r2SCAN meta-GGA gives As substituting for Se (site 1 of 2) in Zn2SeTe [P1] (1 in 8) a cell parameter a of 4.150 Å, a b of 7.208 Å, a lattice parameter c of 7.222 Å, a doped-site bond distance d_avg, averaged over the 4 nearest neighbours of 2.396 Å and a relative change in mean atomic volume of -0.285 %.
r²SCAN+rVV10 gives In_Pt in 1T-platinum disulphide (1/9 substitution) a cell parameter a of 3.581 Å, a lattice parameter c of 5.034 Å, a doped-site bond distance d_avg, averaged over the 6 nearest neighbours of 2.582 Å and a relative change in mean atomic volume of -0.070 %.
DFT (PBEsol) gives t-lanthanum orthovanadate a cell parameter a of 7.432 Å and a lattice parameter c of 6.488 Å. As measured, it has a = 7.457, c = 6.548 Å (powder).
r2SCAN meta-GGA gives Rb_Sr in SrHOI [C2/m, #12] (1/8 substitution) a cell parameter a of 12.48 Å, a b of 4.337 Å, a lattice parameter c of 7.764 Å, a doped-site bond distance d_avg, averaged over the 3 nearest neighbours of 2.809 Å and a relative change in mean atomic volume of 3.624 %.